Calculated properties

Task: estimate the DFT-r2SCAN result for the hafnium aluminum phosphide Hf4AlP (space group I422, tetragonal).
Answer: volume per atom 18.8 Å^3/atom

Q: What does DFT-r2SCAN give for the radium calcium zirconium oxide RaCa7Zr12O32 (space group Cm, monoclinic)?
A: The volume per atom is 14.7 Å^3/atom.

Task: estimate the DFT-PBEsol result for YHfSn intermetallic (space group I4/mmm, tetragonal).
Answer: volume per atom 24.8 Å^3/atom

Q: What does DFT-r2SCAN give for the osmium niobium nitride OsNb15N20 (space group Cm, monoclinic)?
A: The volume per atom is 11.2 Å^3/atom.

Task: estimate the DFT-r2SCAN result for YMg3Ga2 (space group P-62m).
Answer: volume per atom 21.0 Å^3/atom

Task: estimate the DFT-r2SCAN result for V2Os3Al intermetallic (space group P4/mmm, tetragonal).
Answer: volume per atom 13.5 Å^3/atom

Experiment gives BiVO4 (Pbcn) a volume of 13.51 Å³/atom (diffraction).
Q: What does DFT-r2SCAN give for tetragonal scheelite BiVO4?
A: The volume per atom is 12.7 Å^3/atom.

Task: estimate the r2SCAN+rVV10 result for NaNb2Te4 (space group P3m1).
Answer: volume per atom 27.2 Å^3/atom

Task: estimate the r2SCAN+D4 result for the tantalum tungsten selenide TaWSe4 (space group P-6m2, hexagonal).
Answer: volume per atom 21.8 Å^3/atom

Task: estimate the DFT-r2SCAN result for ThCu2Al3 intermetallic (space group P6/mmm, hexagonal).
Answer: volume per atom 17.1 Å^3/atom

Task: estimate the DFT-r2SCAN result for the aluminum hafnium nitride AlHf3N2 (space group P63/mmc, hexagonal).
Answer: volume per atom 14.2 Å^3/atom

Q: What does DFT-r2SCAN give for the gallium osmium oxide GaOsO4 (space group I41md, tetragonal)?
A: The volume per atom is 10.5 Å^3/atom.

Q: What does DFT-r2SCAN give for Zr2Ir intermetallic (space group Fd-3m, cubic)?
A: The volume per atom is 20.3 Å^3/atom.

Task: estimate the r2SCAN+rVV10 result for the potassium magnesium bromide K4MgBr6 (space group R-3c, rhombohedral).
Answer: volume per atom 31.7 Å^3/atom

Q: What does DFT-r2SCAN give for MgZr4N (space group C2/c)?
A: The volume per atom is 20.0 Å^3/atom.

Task: estimate the DFT-r2SCAN result for the niobium molybdenum aluminum carbide Nb2Mo2AlC3 (space group P63/mmc, hexagonal).
Answer: volume per atom 12.5 Å^3/atom